Calculated properties

Heusler LiAg2In, [111] axis strained uniaxially by +1% / CHGNet 0.3.0 (machine-learned potential) / mean atomic volume 18.4 Å3/atom; vs experimental value: unstrained LiAg2In (Fm-3m): volume 17.72 Å³/atom (diffraction)
Nb7Fe6C8 (P6/m) / GGA-PBE / a-axis length 9.566 angstrom / lattice constant c 2.996 angstrom
ordered In0.25Al0.75N (P3m1), external pressure of 4 GPa / GGA-PBEsol / mean atomic volume 11.4 Å3/atom
Sc3GaO6 (R3), at the lattice parameters of In3GaO6 / GGA-PBE / directionally averaged hole effective mass (harmonic mean) 1.162 m_0
Mg2SnGeO6 (R3) / GGA-PBEsol / a-axis length 5.131 angstrom / lattice constant c 13.86 angstrom / volumetric mass density 5.294 g/cm^3 / mean nearest-neighbour distance 1.957 angstrom / minimum first-shell coordination distance d_min of Ge 1.881 angstrom / largest Ge–ligand distance in the first coordination shell 1.977 angstrom
ordered AlTe0.5Se0.5, sheet / PBEsol+D3(BJ) (remark: doubtful) / conduction band minimum below the vacuum level 3.72 eV
BaCaTi2O6 (Fm-3m) / GGA-PBEsol / calculated VBM–CBM gap 1.82 eV
SnWO5 (Cm), biaxially strained by -0.75% in the (001) plane / r²SCAN / a-axis length 12.43 angstrom / b-axis length 7.106 angstrom
TiMoAlC (P-3m1), under biaxial strain of +3% in the (0001) plane, other dimensions fixed / GGA-PBE / average DOS within approximately ±0.2 eV of the Fermi level 0.304 states/eV per atom
B2 CaHg / r²SCAN / average DOS within approximately ±0.2 eV of the Fermi level 0.526 states/eV per atom / average Fermi velocity 8.702 10⁵ m/s / polycrystalline shear modulus in the Voigt-Reuss-Hill approximation 23.74 GPa / E_Hill 59.96 GPa / elastic constant C11 63.64 GPa / elastic constant C12 31.42 GPa
ordered Zr0.5Ti0.5O2 (Cmmm), biaxially strained by -0.8% in the (100) plane / GGA-PBE (remark: without LO-TO splitting) / ω_max(Γ) 774 cm-1; vs experimental value: unstrained Zr0.5Ti0.5O2 (alloy, Pbcn): highest zone-centre phonon 799 cm⁻¹ (Raman spectroscopy)
BaPbTi2O6 (Pmm2), biaxially strained by -3% in the (100) plane / GGA-PBE (remark: doubtful) / conduction-band effective mass 0.82 m_0
B20 CoSi (P2_13), [001] axis strained uniaxially by +2% / GGA-PBE / volumetric mass density 6.593 g/cm^3 / mean nearest-neighbour distance 2.320 angstrom / minimum first-shell coordination distance d_min of Co 2.320 angstrom / largest Co–ligand distance in the first coordination shell 2.753 angstrom / mean strain normal to the load axis -0.547 %; vs experimental value: unstrained CoSi (P213): density 6.57 g/cm³
ordered Si0.5Ge0.25Sn0.25 (Pmm2), [100], [001] shear strain component = +3% / PBE0 / calculated VBM–CBM gap 1.12 eV
Co2FeAl (Cmmm), Cmmm order with 67% unlike pairs / GGA-PBEsol / net magnetic moment μ 1.24 Bohr magnetons per atom; vs experimental value: Co2FeAl (Fm-3m): saturation moment per atom 1.24 μB (bulk)
CoAuIn3 (P3m1) / MACE-MPA-0 (machine-learned potential) / elastic constant C44 34.04 GPa
Cs2HgTe2 (Pbam) / r²SCAN / conduction-band effective mass 0.43 m_0
In3AlN3P (Pm) / PET-OMat-S (machine-learned potential) / mean atomic volume 16.7 Å3/atom
PdAuSn2 (P-3m1) / GGA-PBEsol / mean atomic volume 21.2 Å3/atom
SiGe (R-3m), +1.5% biaxial strain in the (0001) plane / PW91 / strain-induced change in total energy 5.390 meV/atom / mean in-plane normal stress in the tension-positive convention 2.568 GPa
CoPdAgIn (F-43m), external pressure of 4 GPa / GGA-PBEsol / DOS at the Fermi level 1.662 states/eV per atom / average Fermi velocity 1.737 10⁵ m/s / near-EF spin polarization -78.77 % / maximum site-projected spin moment 1.559 μB
mawbyite (H2PbFe2As2O10), biaxially strained by -2% in the (100) plane / PET-OMat-S (machine-learned potential) / strain-induced change in total energy 5.291 meV/atom / mean in-plane normal stress in the tension-positive convention -3.661 GPa
Ta5TiC6 (Cmmm), +1.5% strain along the [100] axis, no transverse cell relaxation / GGA-PBEsol (remark: doubtful: the k-mesh, or the interpolation on it, may be too coarse) / minimum first-shell coordination distance d_min of Ta 2.181 angstrom / largest Ta–ligand distance in the first coordination shell 2.246 angstrom
K2CdSe2O6 (R-3m) / MACE-MPA-0 (machine-learned potential) / formation energy -1.42 eV per atom